MgGeN2 [I-42d], -1.2% biaxial strain in the (110) plane / hybrid DFT (HSE06) / calculated smallest direct gap 4.073 eV; vs expt.: MgGeN2 (Pna21): band gap 4.28 eV (film, optical transmittance)
Hg$_{2}$SeTe$_{2}$Zn [Imm2], at 3 gigapascals / DFT (r2SCAN) (remark: doubtful: the gap is so narrow that the bands may be crossed or inverted) / calculated smallest direct gap 0.062 eV
SSn [Cmc2$_{1}$], under biaxial strain of -3% in the (001) plane / hybrid DFT (HSE06) / calculated smallest direct gap 1.669 eV; vs expt.: unstrained SSn (orthorhombic puckered-layer (Pmcn), Pnma): smallest direct gap 1.28 eV (300 K, polarized reflection/transmission)
Cl$_{6}$HgSn [R$\bar{3}$] / hybrid DFT (HSE06) / calculated smallest direct gap 2.683 eV
SrAlInSnO6 [R3], -2% biaxial strain in the (11-20) plane / hybrid DFT (HSE06) / calculated smallest direct gap 4.660 eV
CuAu-ordered GaAlN2 [P-4m2], at 2.5 GPa / PBE0 / calculated smallest direct gap 4.996 eV
Li2BaBiP [I4mm] / hybrid DFT (HSE06) (remark: doubtful) / calculated smallest direct gap 0.741 eV
Ge$_{3}$O$_{8}$Ti [P2/m] / DFT-LDA / calculated smallest direct gap 1.336 eV
YNbN2 [P63/mmc] / HISS / calculated smallest direct gap 0.962 eV / shear modulus (Hill average) 187.1 GPa / Young's modulus (Hill average) 455.8 GPa / elastic constant C11 502.0 GPa / elastic constant C12 152.8 GPa / elastic constant C13 133.5 GPa
Sc3In3GaN7 [R3m], +1% biaxial strain in the (0001) plane / hybrid DFT (HSE06) / calculated smallest direct gap 2.070 eV
AlAs$_{5}$GaIn$_{2}$Sb [Cm], +4.5% axial strain in the [001] direction / BEEF-vdW / calculated smallest direct gap 0.662 eV
ordered AlP$_{0.5}$Sb$_{0.5}$ [P3m1], under biaxial strain of +1% in the (0001) plane / hybrid DFT (HSE06) / calculated smallest direct gap 0.869 eV / energy relative to the unstrained cell 2.262 meV/atom / mean in-plane stress, positive in tension 1.481 GPa
Ge2N2O [I4/mmm] / hybrid DFT (HSE06) (remark: doubtful) / calculated smallest direct gap 1.738 eV
Rb4HIBr2 [P2/m] / hybrid DFT (HSE06) / calculated smallest direct gap 4.344 eV / shear modulus (Hill average) 5.88 GPa / Young's modulus (Hill average) 15.00 GPa / Poisson's ratio (Hill average) 0.275 / longitudinal speed of sound in a polycrystal 2.477 km/s / transverse speed of sound in a polycrystal 1.380 km/s
Rb2LiIrF6 [Fm-3m] / hybrid DFT (HSE06) / calculated smallest direct gap 4.443 eV
Al$_{2}$AsGa$_{2}$Sb$_{3}$ [Cm] / DFT-LDA / calculated smallest direct gap 0.466 eV
MgZnTe2 [I-42d], +1% biaxial strain in the (110) plane, other dimensions held / mBJ / calculated smallest direct gap 2.776 eV
CaMgTe$_{2}$ [R$\bar{3}$m], under biaxial strain of -1.2% in the (0001) plane / hybrid DFT (HSE06) / calculated smallest direct gap 3.210 eV
Ca$_{5}$O$_{6}$Sr [C2/m] / GW (G₀W₀@PBEsol) / calculated smallest direct gap 6.015 eV
cubic CdO$_{2}$, under biaxial strain of -1.2% in the (110) plane / DFT (PBEsol) / calculated smallest direct gap 1.327 eV
As$_{2}$Mg$_{2}$PSbSi$_{2}$ [C2], under biaxial strain of -3% in the (001) plane / DD-RSH-CAM / calculated smallest direct gap 1.445 eV
Cu$_{2}$Se$_{2}$SiTe$_{2}$Zn [Fmm2], uniaxial [001] strain of +2%, laterally clamped / hybrid DFT (HSE06) / calculated smallest direct gap 1.046 eV / energy relative to the unstrained cell 2.404 meV/atom / uniaxial stress, positive in tension 1.578 GPa
wurtzite ZnS [P63mc], +1% biaxial strain in the (10-10) plane / DFT (r2SCAN) / calculated smallest direct gap 2.659 eV; vs expt.: unstrained ZnS (2H, P63mc): band gap 3.91 eV (2 K, gap at Gamma)
CaO [Cmcm] / DFT-LDA / calculated smallest direct gap 3.521 eV; vs expt.: CaO (Fm-3m): smallest direct gap 7.08 eV (assigned to Γ though others put the least direct gap at X, at an unstated temperature)